First-principles data

DFT (r2SCAN) predicts that BiVO4 (space group I41/a) (on the lattice of YVO4) (remark: without LO-TO splitting) has a top optical phonon of 854 cm⁻¹. Experimentally, unstrained BiVO4 (monoclinic, C2/c) has a highest zone-centre phonon of 825 cm⁻¹ (powder, Raman spectroscopy).
DFT (r2SCAN) gives La3AlO (lanthanum aluminum oxide) (space group Pm-3m, No. 221) a lowest optical phonon at the zone centre (negative if imaginary) of 90.52 cm⁻¹.
rVV10 predicts that PbS2 (lead sulfide) (space group R-3m, No. 166) (remark: without LO-TO splitting) has a top optical phonon of 228 cm⁻¹.
DFT-PBEsol gives Cd4ZnTe5 (cadmium zinc telluride) (space group Imm2, No. 44) (remark: without LO-TO splitting) a top optical phonon of 175 cm⁻¹.
DFT (r2SCAN) predicts that cubic perovskite CsYbCl3 (space group Pm-3m) (+0.8% uniaxial strain along [110]) has a computed band gap of 1.0 eV.
PET-OMat-S (machine-learned potential) predicts that Ti4N (titanium nitride) (space group Pm-3m, No. 221) has a shear modulus (Hill average) of 80.71 GPa, a Young's modulus (Hill average) of 205.8 GPa, an elastic constant C11 of 250.7 GPa, an elastic constant C12 of 103.1 GPa, an elastic constant C44 of 85.70 GPa and a Poisson's ratio (Hill average) of 0.275.
PET-OMat-S (machine-learned potential) predicts that Mo4C3 (space group R3m) has a lowest optical phonon at the zone centre (negative if imaginary) of 71.55 cm⁻¹.
DFT-PBEsol gives YCuTe2O8 (space group P-1, No. 2) (in the unit cell of YCuW2O8) (remark: without LO-TO splitting) a top optical phonon of 761 cm⁻¹.